* LiVS2 (space group R3m): DFT-HSE06 theoretical smallest direct gap 1.63 eV
* Zn2ZrMo4N8 (space group P2/m): DFT-HSE06 theoretical band gap 0.00 eV
* Ba3LaLu2ScO9 (space group I4mm, no. 107): DFT-r2SCAN bulk modulus B_0 110 GPa
* ZnGa3ON3 (space group P3m1): DFT-r2SCAN enthalpy of formation -0.88 eV per atom
* Li3Pd2H7 (space group I4/mmm, no. 139), spin-orbit: if heavy: linear response in r2SCAN electron-phonon coupling constant λ 0.42
* low-temperature phase manganese bismuthide (space group P63/mmc, no. 194): DFT-r2SCAN cell volume per atom 24.3 Å3/atom; vs observed: volume = 24.50 Å³/atom (diffraction)
* Li3ScTiV3Co5Ge5 (space group Cm, no. 8): DFT-HSE06 theoretical band gap 1.35 eV
* C49 zirconium disilicide: DFT-r2SCAN modulus of elasticity in shear 101 GPa, Young's modulus E 240 GPa; vs observed: Young's modulus = 262.82 GPa (293 K)
* Tc7Ni (space group P-6m2, no. 187): DFT-r2SCAN net magnetization 0.00 μ_B/atom
* MgSb2 (space group I4122, no. 98), temperature: 300: Boltzmann equation in r2SCAN+rVV10 direction-averaged lattice contribution to the thermal conductivity at 300 K from Boltzmann transport theory at the r2SCAN level 3.47 W m⁻¹ K⁻¹, 300 K lattice thermal conductivity (LTC) in the lowest-κ direction from r2SCAN Boltzmann transport calculations 3.08 W m⁻¹ K⁻¹, κ_ph anisotropy ratio (max/min, 300 K, r2SCAN-BTE) 1.37, ⟨Γ/ω⟩ (phonon BTE, r2SCAN, 300 K) 1.11 %, fractional contribution of intermode tunnelling to κ_ph at T = 300 K from the phonon Boltzmann equation in r2SCAN 1.46 %
* LiPdH (space group P4/mmm, no. 123): DFT-r2SCAN calculated density 6.27 g/cm^3, formation energy with respect to competing phases 17 meV per atom, crystal binding energy relative to isolated atoms 3.07 eV per atom, density of states at the Fermi level 0.14 per eV per atom
* NaLiTe (space group P4/nmm, no. 129): DFT-HSE06 cell volume per atom 24.9 Å3/atom; vs observed: NaLiTe (Pnma): volume = 25.07 Å³/atom (diffraction)
* MgW2C3 (space group P63/mmc, no. 194): DFT-r2SCAN Allen-Dynes logarithmic average frequency ω_ln calculated with the r2SCAN functional 27.5 meV, r2SCAN London penetration depth λ_L in the clean limit 66 nm, clean-limit coherence length (r2SCAN) 18 nm, superconducting gap variation over the Fermi surface (r2SCAN) 29 %, λ⟨ω²⟩ (r2SCAN) 1646 meV²
* Ba4ZrO6 (space group R-3c, no. 167): DFT-r2SCAN enthalpy of formation -3.10 eV per atom
* NaInSb4 (120) surface (space group F222, no. 22): r2SCAN+rVV10 (remark: may be polar) surface energy σ 0.49 J m-2
* LaInS2 (space group R-3m), (0001) surface: r2SCAN+rVV10 E_vac − E_VBM 5.04 eV